Computed values

| Crystal | Symmetry | experiment | Functional | Remark | Volume [Å³ per atom] |
|---|---|---|---|---|---|
| BaH₂ | Pnma | volume = 18.54 Å³/atom (diffraction) | PET-OMATPES (a learned potential that was trained on r²SCAN), at its own relaxed structure and not DFT's | - | 18.2 |
| CsO₆ScSe₂ | Pnma | volume = 17.12 Å³/atom (298 K, diffraction) | revPBE | it relaxed far from the starting structure | 19.7 |
| Ni2TiAl | Fm-3m | - | r²SCAN+D4 | - | 12.4 |
| Bi12GeO20 | I23 | volume = 15.82 Å³/atom (diffraction) | BEEF-vdW | - | 17.0 |
| CeN | Fm-3m | volume = 15.73 Å³/atom (diffraction) | revPBE+D3 | - | 15.6 |
| β-K2SO4-type O₄SeTl₂ | - | volume = 18.84 Å³/atom (291 K, diffraction) | HSE06 | it relaxed far from the starting structure | 20.3 |
| Au₃Tm | Pmmn | volume = 18.83 Å³/atom (diffraction) | r²SCAN+rVV10 | - | 18.8 |
| P₂S₆Zn₂ | C2/m | - | vdW-DF-cx | - | 19.5 |